Computed values

rhombohedral InPd5 (#155) was studied in SCAN+rVV10, where its volume equals 15.4 Å³/atom.
Within DFT-PBEsol, delta-SnAu (#194) (uniaxial [0001] strain of +1%) is found to have a volume of 22.6 Å³/atom. Measurements on unstrained SnAu (P63/mmc) find a volume of 22.35 Å³/atom (diffraction).
Within DFT-PBEsol, Pb2Cd3SSe4 (Imm2) is found to have a volume of 26.1 Å³/atom.
Within PET-OMat-S (machine-learned potential), triclinic AgCu3Ge2Se2Te4 (#1) is found to have a volume of 26.9 Å³/atom.
rhombohedral GaHg2Ag (#160) was studied in DFT (LDA), where its volume equals 19.2 Å³/atom.
ScAuS2 (R-3m) was studied in DFT-HSE06, where its volume equals 23.0 Å³/atom.
Within DFT-HSE06, cubic RhRuReGe (#216) is found to have a volume of 14.1 Å³/atom.
Li2TlNO4 (I-42m) was studied in r²SCAN+D3(BJ), where its volume equals 11.4 Å³/atom.
monoclinic V10TaZr (#12) was studied in DFT-r2SCAN, where its volume equals 14.5 Å³/atom.
Within DFT-r2SCAN, cubic SnCuPdSc (#216) is found to have a volume of 16.9 Å³/atom.
In4NPAs2 (I-4) was studied in DFT-r2SCAN, where its volume equals 23.9 Å³/atom.
Within DFT-PBEsol, tetragonal HgZn4SeTe4 (#82) is found to have a volume of 27.8 Å³/atom.
rhombohedral AuCs2H (#166) was studied in DFT-r2SCAN, where its volume equals 39.9 Å³/atom.
Within PET-OMat-S (machine-learned potential), orthorhombic CuIn (#63) is found to have a volume of 18.0 Å³/atom.
monoclinic Rb2H2S (#15) was studied in DFT-r2SCAN, where its volume equals 23.6 Å³/atom.
orthorhombic NiIrW2 (#25) (uniaxial [100] strain of +1.5%) was studied in DFT-PBEsol, where its volume equals 14.0 Å³/atom.
Within BEEF-vdW, tetragonal Al2CuAgSe4 (#121) is found to have a volume of 24.2 Å³/atom.
Within r²SCAN+D3(BJ), monoclinic TaRbOBr4 (#5) is found to have a volume of 28.1 Å³/atom.
tetragonal InCuNb4 (#97) was studied in r²SCAN-L, where its volume equals 18.0 Å³/atom.
CrMn2Ni (P4/mmm) (+1.5% uniaxial strain along [100]) was studied in PET-OMat-S (machine-learned potential), where its volume equals 12.2 Å³/atom.
Within DFT-HSE06, tetragonal Pt3Fe2Mn (#123) (remark: not the ground state) is found to have a volume of 14.8 Å³/atom.
LaPdAs (I41md) was studied in SevenNet-0 (machine-learned potential), where its volume equals 23.0 Å³/atom.
Within DFT (LDA), beta-indium monoselenide (#194) is found to have a volume of 27.8 Å³/atom.
Within DFT-r2SCAN, Zr3TiBi2P2 (P3m1) is found to have a volume of 21.2 Å³/atom.